[rev-vdW-DF2] AlSbSe [P2_1/m], on the lattice of AlAsSe: bulk modulus B = 32 GPa
[HSE06] MgCdS2 [P3m1]: total energy with respect to the Pmc21-ordered phase = 5.080 meV atom⁻¹
[HSE06+D3] silicon(IV) selenide [Ibam], +0.75% uniaxial strain along [100]: theoretical smallest direct gap = 3.225 eV, m_h* (harmonic average over directions) = 1.441 m_0
[GGA-PBEsol] Cu8GaGe2 [Immm]: Debye temperature from elastic constants = 311.6 K
[r²SCAN] In6Al2P3As5 [R3m]: formation energy = -0.43 eV per atom
[HSE06] sodium hexafluorotantalate [Fm-3m], +3% biaxial strain in the (111) plane: a-axis length = 8.472 Å, crystal density = 3.484 g/cm3, ⟨d_NN⟩ = 1.960 Å, d_min(Ta–first shell) = 1.907 Å, distance from tantalum to the furthest atom in its first coordination sphere = 1.907 Å, strain perpendicular to the (111) plane = -4.037 %; vs lab value: unstrained NaTaF6 (Fm-3m): a = 8.28 Å (powder X-ray diffraction)
[r²SCAN] MoAsP [P2/c]: crystal density = 7.039 g/cm3, ⟨d_NN⟩ = 2.458 Å, a-axis length = 7.566 Å, b-axis lattice constant = 6.579 Å, c-axis lattice parameter = 8.763 Å, conventional unit-cell parameter β = 119.2 degrees
[PET-OMAD-S (machine-learned potential)] Y2Zn2Tl [P4/mbm]: elastic tensor component C44 = 48.98 GPa, Poisson's ratio (Hill) = 0.262, longitudinal sound speed in the polycrystalline material = 3.800 km s⁻¹, polycrystalline shear wave velocity = 2.159 km s⁻¹, Debye temperature from elastic constants = 254.5 K
[TM] Mg10N4SeS3 [P1] (remark: doubtful: it includes the strain energy of another functional's geometry): formation energy = -0.98 eV per atom
[PBEsol+DMFT] VPt3S3Se5 [P3m1]: max. long-lived d moment (PM state) = 1.319 μB, largest equal-time local magnetic moment of any d shell = 2.135 μB, QP mass enhancement = 2.151
[SevenNet-0 (machine-learned potential)] MgMnSi [P4/nmm] (remark: doubtful: it relaxed to a cell whose proportions differ from the given one's by over 8%): bulk modulus B = 77 GPa
[GGA-PBEsol] RbKS5 [Cm]: crystal density = 2.283 g/cm3, ⟨d_NN⟩ = 2.394 Å, a-axis length = 9.502 Å, b-axis lattice constant = 8.484 Å, c-axis lattice parameter = 5.948 Å, conventional unit-cell parameter β = 120.2 degrees